## Ni2TiSrP2 (R3m)
PET-OMat-S (machine-learned potential) results
enthalpy of formation: -0.74 eV atom⁻¹

## Ca2Rb3Cl7 (I4/mmm), (110) biaxial strain, ε = +2%
PET-MAD-S 1.6 (machine-learned potential) results
strain energy: 2.691 meV atom⁻¹
mean in-plane stress σ_∥ (positive = tensile): 0.651 GPa

## InAlO3, sheet, on the lattice of GaAlO3
DFT-PBEsol results
hole effective mass (harmonic mean over directions): 6.227 m_0

## TiPbO2S (P4/mmm)
DFT-PBE results
lattice constant a: 3.965 angstrom
lattice parameter c: 4.994 angstrom
mass per unit volume: 6.749 g cm⁻³
average nearest-neighbor distance ⟨d_NN⟩: 2.250 angstrom

## Na4LiH5 (I4/mmm)
DFT-PBEsol results
minimum optical phonon frequency ω_min at the Γ point (imaginary modes negative): -157.8 cm⁻¹

## cubic perovskite lanthanum titanium trioxide
DFT (LDA) results
enthalpy of formation: -3.56 eV atom⁻¹

## CaBa3F8 (Pm-3m)
DFT-PBE results
lattice constant a: 6.089 angstrom
mass per unit volume: 4.443 g cm⁻³
average nearest-neighbor distance ⟨d_NN⟩: 2.543 angstrom

## PtCrSe4 (P-3m1)
DFT (LDA) results
remark: doubtful: it includes the strain energy of another functional's geometry
enthalpy of formation: -0.35 eV atom⁻¹

## Li8SiGeO8 (Amm2)
hybrid DFT (HSE06) results
theoretical lowest direct band-gap energy E_dir: 6.324 eV

## NiCoBr4, two-dimensional structure, in-plane ε_xx = ε_yy = +2.25%
DFT (r2SCAN) results
ionisation energy: 6.94 eV

## GaTe (gallium(II) telluride), two-dimensional structure
DFT-PBEsol results
average in-plane Young's modulus of the sheet: 59.35 N/m

## Chevrel-phase SnMo6S8, ε_[0001] = -1.6%, uniaxial
DFT-PBEsol results
lattice constant a: 9.114 angstrom
lattice parameter c: 11.15 angstrom
mass per unit volume: 5.906 g cm⁻³
average nearest-neighbor distance ⟨d_NN⟩: 2.408 angstrom
distance from molybdenum to the closest atom in its first coordination shell: 2.369 angstrom
longest center-to-vertex distance in the Mo coordination polyhedron: 2.737 angstrom
experiment: unstrained SnMo6S8 (R-3): a = 9.206, c = 11.364 Å (diffraction)

## NiPdGeSi (Pmn21), (100) biaxial strain, ε = -1%
DFT-PBE results
theoretical energy band gap: 0.00 eV

## SnHfZn2O6 (R3), (11-20) biaxial strain, ε = +2.4%
DFT-PBEsol results
mean atomic volume: 11.7 Å³/atom

## CrMn2O4 (Cc)
PBE+U results
lattice constant a: 8.374 angstrom
b-axis lattice constant: 8.559 angstrom
lattice parameter c: 6.086 angstrom
angle β between the conventional lattice vectors a and c: 132.5 degrees

## CsAuF2 (R-3m), on the lattice of CsAgF2
PBEsol+U results
remark: doubtful: the gap is so narrow that the bands may be inverted
hole effective mass (harmonic mean over directions): 1.951 m_0

## Ga (Im-3m)
DFT (r2SCAN) results
mean atomic volume: 18.1 Å³/atom
experiment: Ga (Cmcm): volume = 18.68 Å³/atom (257 K, diffraction)

## MoWNb2S8 (Pmm2)
DFT (r2SCAN) results
remark: doubtful: it includes the strain energy of another functional's geometry
enthalpy of formation: -1.08 eV atom⁻¹

## cubic strontium titanium oxide (Pm-3m), (001) biaxial strain, ε = -1.6%
DFT-PBEsol results
strain energy: 8.031 meV atom⁻¹
mean in-plane stress σ_∥ (positive = tensile): -6.888 GPa

## NbTaLi2O6 (R3)
DFT (r2SCAN) results
hole effective mass (harmonic mean over directions): 1.914 m_0

## Ni3K2Se4O12 (C2/m)
PBE+U results
lattice constant a: 16.89 angstrom
b-axis lattice constant: 5.513 angstrom
lattice parameter c: 7.059 angstrom
angle β between the conventional lattice vectors a and c: 92.50 degrees

## VSSe (P-6m2), -2% biaxial strain in the (0001) plane
PBE+D3(BJ) results
lattice constant a: 3.151 angstrom
lattice parameter c: 12.04 angstrom
mass per unit volume: 5.197 g cm⁻³
average nearest-neighbor distance ⟨d_NN⟩: 2.398 angstrom
distance from sulfur to the closest atom in its first coordination shell: 2.346 angstrom
longest center-to-vertex distance in the S coordination polyhedron: 2.346 angstrom

## GeO (germanium(II) oxide), two-dimensional structure
rev-vdW-DF2 results
remark: doubtful: it relaxed to a cell whose proportions differ from the given one's by over 8%
effective mass of electrons: 0.66 m_0

## HfZrO4 (hafnium zirconate) (Pmmn), (001) biaxial strain, ε = -1%
vdW-DF-cx results
remark: doubtful
hole effective mass (harmonic mean over directions): 1.191 m_0

## BaSrHfTiO6 (F-43m)
DFT (r2SCAN) results
lattice constant a: 8.095 angstrom
mass per unit volume: 6.853 g cm⁻³
average nearest-neighbor distance ⟨d_NN⟩: 2.160 angstrom

## K2TaNbO6 (P4mm), +1% biaxial strain in the (001) plane
DFT-PBE results
lattice constant a: 4.052 angstrom
lattice parameter c: 8.132 angstrom
mass per unit volume: 5.574 g cm⁻³
average nearest-neighbor distance ⟨d_NN⟩: 2.135 angstrom
distance from niobium to the closest atom in its first coordination shell: 1.892 angstrom
longest center-to-vertex distance in the Nb coordination polyhedron: 2.170 angstrom

## Cd3P2 (tricadmium diphosphide) (Ia-3)
MACE-MPA-0 (machine-learned potential) results
enthalpy of formation: -0.05 eV atom⁻¹
experiment: Cd3P2 (P42/nmc): formation enthalpy = -100.9 kJ/mol, or -0.20909 eV/atom (298 K)

## Nb2CO2, two-dimensional structure
DFT-PBEsol results
work function φ: 5.73 eV

## NiPtSi2 (Pmc21), (001) biaxial strain, ε = -1.5%
DFT-PBE results
longest center-to-vertex distance in the Si coordination polyhedron: 2.757 angstrom
lattice strain Δd/d_0 of the (001) planes: 1.355 %

## HfAl2CaO6 (R32)
DFT-PBEsol results
hole effective mass (harmonic mean over directions): 0.918 m_0

## ZrHf2O6 (Immm)
DFT-PBEsol results
remark: without LO-TO splitting
highest Γ-point phonon frequency: 662 cm⁻¹

## Ga3Al3P5As (P3m1)
HSE06@PBE results
theoretical energy band gap: 1.98 eV